At the optB88-vdW level, rhombohedral ordered TiPtGe$_{0.5}$Si$_{0.5}$ in R3m, No. 160 (+2% biaxial strain in the (11-20) plane, other dimensions held) shows a hole effective mass (harmonic mean over directions) of 0.695 m0. At the rSCAN level, CdMnSeTe in R-3m shows a magnetization M of 1.0 μB/atom. According to HSE03, BaSr2Sn3O6 in C2 has a calculated lowest direct bandgap of 0.544 eV. At the rVV10 level, tetragonal Ti$_2$CSe$_2$ in I4/mmm, No. 139 (on the lattice of Ti2CS2) (remark: without LO-TO splitting) shows a top zone-centre optical mode of 556 cm⁻¹. According to PET-OMAD-S (machine-learned potential), HfRuN2 in P-6m2 (remark: without LO-TO splitting) has a top zone-centre optical mode of 575 cm⁻¹. At the DFT (PBEsol) level, a free-standing 2D crystal of SnTaS$_4$ (-0.75% uniaxial strain in its plane, at right angles to a shortest lattice vector) shows an E$_{vac}$ − E$_F$ of 5.5 eV. At the GFN1-xTB (tight binding) level, SnSi3 in R3m shows a V/N of 24 Å³/atom. At the DFT-LDA level, tetragonal Mn$_2$SiO$_4$ in I$\bar{4}$2m, No. 121 (remark: not the ground state) shows a magnetization M of 1.4 μB/atom. At the r2SCAN meta-GGA level, tetragonal Pb$_3$Na in P4/mmm, No. 123 shows a V/N of 29 Å³/atom. In the lab, Pb3Na (Pm-3m) shows a volume of 29.13 Å³/atom (diffraction). According to r2SCAN meta-GGA, hexagonal La$_2$BeSb$_2$Te in P$\bar{6}$m2, No. 187 has a V/N of 39 Å³/atom. According to rSCAN, hexagonal TiCa$_3$CAs$_2$ in P$\bar{6}$m2, No. 187 has a magnetization M of 0.2 μB/atom. According to DFT (PBEsol), orthorhombic NiZrGe$_2$ in Pmn2$_1$, No. 31 (+1% biaxial strain in the (010) plane) has a maximum first-shell bond length around zirconium of 3.113 Å and a relative change in the (010) interplanar spacing of -1.037 %. According to DFT (PBEsol), PtNi3Al4 in R3 (+1% uniaxial strain along [0001]) has a length of lattice vector a of 6.562 Å, a c-axis length of 8.187 Å, a D$_{calc}$ of 7.818 g/cc, a mean nearest-neighbour distance of 2.422 Å, a minimum first-shell distance around Ni of 2.411 Å and a maximum first-shell bond length around nickel of 2.916 Å. At the r2SCAN+rVV10 level, orthorhombic GaB$_3$N$_2$P$_2$ in Imm2, No. 44 (remark: doubtful: it includes the strain energy of another functional's geometry) shows a formation energy of -0.2 eV/atom. At the MEAM (force field) level, NiCu4 in R-3m shows a C$_{44}$ of 48.95 GPa, a Voigt-Reuss-Hill Poisson ratio ν$_{VRH}$ of 0.328, a longitudinal acoustic velocity (polycrystalline average) of 5.054 km s⁻¹, a polycrystalline shear wave velocity of 2.557 km s⁻¹ and a Debye temperature from elastic constants of 376.8 K. According to optB88-vdW, monoclinic NbTe2 in C2/m (-0.8% biaxial strain in the (001) plane) has an electronic density of states near the Fermi level (within about 0.2 eV) of 0.442 states/eV per atom, a total energy per atom referenced to zero strain of 0.992 meV atom⁻¹ and a mean in-plane stress σ$_∥$ (positive = tensile) of -0.760 GPa. According to DFT (PBEsol), K4PtNiH4 in P4/mmm has a length of lattice vector a of 4.024 Å, a c-axis length of 11.98 Å, a D$_{calc}$ of 3.546 g/cc, a mean nearest-neighbour distance of 2.074 Å, a minimum first-shell distance around Ni of 1.564 Å and a maximum first-shell bond length around nickel of 1.564 Å. At the MACE-MPA-0 (machine-learned potential) level, monoclinic PbK$_2$SiTe$_4$ in C2/m, No. 12 (-0.75% biaxial strain in the (001) plane) shows a total energy per atom referenced to zero strain of 0.580 meV atom⁻¹ and a mean in-plane stress σ$_∥$ (positive = tensile) of -0.371 GPa. At the PET-OMAD-S (machine-learned potential) level, monoclinic TiNa$_2$O$_3$ in C2/c, No. 15 (+1% uniaxial strain along [001], other dimensions held) shows a total energy per atom referenced to zero strain of 0.581 meV atom⁻¹ and a σ$_{uniaxial}$ (tensile > 0) of 1.710 GPa. According to DFT (PBE), triclinic Si$_3$GeN$_4$SeO in P1, No. 1 (-0.75% biaxial strain in the (100) plane) (remark: doubtful) has a hole effective mass (harmonic mean over directions) of 1.908 m0. At the PET-OMAD-S (machine-learned potential) level, tetragonal ordered In$_{0.5}$Ga$_{0.5}$S in P4/mmm, No. 123 shows a V/N of 20 Å³/atom. According to PET-OMat-S (machine-learned potential), orthorhombic ordered W$_{0.5}$Mo$_{1.5}$NiPt in Pmm2, No. 25 has a lowest Γ-point phonon frequency excluding acoustic modes (imaginary reported as negative) of 89.19 cm⁻¹. According to DFT-LDA, HfSiO4 in P-421m has a calculated bandgap of 3.0 eV. In experiments on HfSiO4 (amorphous), the band gap is 6.0 eV. According to WC, a sheet of BiPTa2O4S4 (remark: doubtful) has an EA of 4.0 eV. At the HSE06 hybrid DFT level, hexagonal ordered InGa$_{0.5}$Al$_{0.5}$O$_3$ in P$\bar{6}$m2, No. 187 (-1% biaxial strain in the (0001) plane) shows a calculated bandgap of 3.3 eV. According to DFT (PBE), monoclinic ordered Zr$_{0.25}$Ti$_{0.75}$O$_2$ in P2, No. 3 has a V/N of 11 Å³/atom. According to SCAN, a free-standing 2D crystal of ordered WS$_{0.5}$Se$_{1.5}$ (remark: doubtful) has an EA of 3.6 eV. At the HSE06 hybrid DFT level, Sr2TiSnO6 in P4/mmm shows a calculated bandgap of 4.5 eV. According to DFT (PBE), trigonal MoTiS$_3$Se in P3m1, No. 156 (on the lattice of WMoS3Se) has an electronic density of states near the Fermi level (within about 0.2 eV) of 0.248 states/eV per atom. At the r2SCAN meta-GGA level, NaCl (at 4 GPa) shows a length of lattice vector a of 5.384 Å, a D$_{calc}$ of 2.487 g/cc, a mean nearest-neighbour distance of 2.692 Å, a minimum first-shell distance around Na of 2.692 Å, a maximum first-shell bond length around sodium of 2.692 Å and a relative volume variation of -10.44 %. In the lab, NaCl (halite, Fm-3m) at ambient pressure shows a = 5.64 Å and a density of 2.2 g/cm³. According to DFT (PBEsol), orthorhombic FeTeSe in Pmn2$_1$, No. 31 (+1.5% uniaxial strain along [010], other dimensions held) (remark: without LO-TO splitting) has a top zone-centre optical mode of 287 cm⁻¹. According to DFT (PBEsol), hexagonal GaAuMg in P$\bar{6}$2m, No. 189 has a V/N of 17 Å³/atom. Measurements on it find a volume of 17.62 Å³/atom (296 K, diffraction).